Computed values

formula; symmetry; observed; functional; remark; result
SnSi2GeSe8; C2, monoclinic; -; GGA-PBEsol; -; "⟨ε∞⟩ 7.587; n∞ (orientational average) 2.754"
TlHgInBr6; P312, trigonal; -; GGA-PBEsol; -; "⟨ε∞⟩ 4.574; n∞ (orientational average) 2.139"
CuAgAl2S3Te; P1; -; GGA-PBEsol; doubtful; "⟨ε∞⟩ 7.499; n∞ (orientational average) 2.738"
vacancy-ordered double perovskite Rb2SnBr6; Fm-3m; -; r²SCAN; -; "⟨ε∞⟩ 3.210; n∞ (orientational average) 1.792; birefringence (ne − no) 0.000"
Cs2SnBr4I2; I4/mmm; -; GGA-PBEsol; doubtful; "⟨ε∞⟩ 4.162; n∞ (orientational average) 2.040"
wolframite-type magnesium molybdate; -; MgMoO4 (C2/m): refractive index 1.82 (powder, at 589 nm, least principal value, grain immersion in white light); GGA-PBEsol; -; "⟨ε∞⟩ 4.859; n∞ (orientational average) 2.204"
Zn6Se5Te; P31m, trigonal; -; GGA-PBEsol; doubtful; "⟨ε∞⟩ 7.595; n∞ (orientational average) 2.756"
trirutile zinc tantalate; -; -; GGA-PBEsol; -; "⟨ε∞⟩ 5.650; n∞ (orientational average) 2.377"
Y4N2SSe2; C2/m, monoclinic; -; AK13; -; "⟨ε∞⟩ 5.677; n∞ (orientational average) 2.383"
Ba2SrZn3O6; C2; -; GGA-PBEsol; -; "⟨ε∞⟩ 4.191; n∞ (orientational average) 2.047"
CaZrAsPO8; Cm; -; GGA-PBEsol; -; "⟨ε∞⟩ 3.334; n∞ (orientational average) 1.826"
Ca2MgS3; Immm; -; LDA; -; "⟨ε∞⟩ 5.386; n∞ (orientational average) 2.321"
Ba2SO5; C2, monoclinic; -; GGA-PBEsol; -; "⟨ε∞⟩ 3.598; n∞ (orientational average) 1.897"
Rb2KTa3O9; P3m1, trigonal; -; GGA-PBEsol; -; "⟨ε∞⟩ 5.514; n∞ (orientational average) 2.348; birefringence (ne − no) -0.016"
Li5AgI6; P31m; -; GGA-PBEsol; -; "⟨ε∞⟩ 3.569; n∞ (orientational average) 1.889; birefringence (ne − no) 0.012"
SrPtPoO6; P312, trigonal; -; GGA-PBEsol; doubtful; "⟨ε∞⟩ 6.937; n∞ (orientational average) 2.634"
SrNiTeO6; P312; -; PBEsol+U; -; "⟨ε∞⟩ 5.224; n∞ (orientational average) 2.286"
Be3HgTeS3; R3m, rhombohedral; -; GGA-PBEsol; doubtful; "⟨ε∞⟩ 7.459; n∞ (orientational average) 2.731"
YSc4In2N7; C2/m, monoclinic; -; GGA-PBEsol; doubtful; "⟨ε∞⟩ 9.572; n∞ (orientational average) 3.094"
SrCaMgP2; Cmc21, orthorhombic; -; GGA-PBEsol; doubtful; "⟨ε∞⟩ 8.347; n∞ (orientational average) 2.889"
KAgCO3 (potassium silver carbonate); Pcca, orthorhombic; -; GGA-PBEsol; -; "⟨ε∞⟩ 3.598; n∞ (orientational average) 1.897"
LiTaIrAl; F-43m; -; EV93; -; "⟨ε∞⟩ 19.59; n∞ (orientational average) 4.426; birefringence (ne − no) 0.000"
KLi2Sb; Pmmn, orthorhombic; -; GGA-PBEsol; doubtful; "⟨ε∞⟩ 6.839; n∞ (orientational average) 2.615"
MgIn2SeSTe2; P1, triclinic; -; GGA-PBEsol; doubtful; "⟨ε∞⟩ 7.904; n∞ (orientational average) 2.811"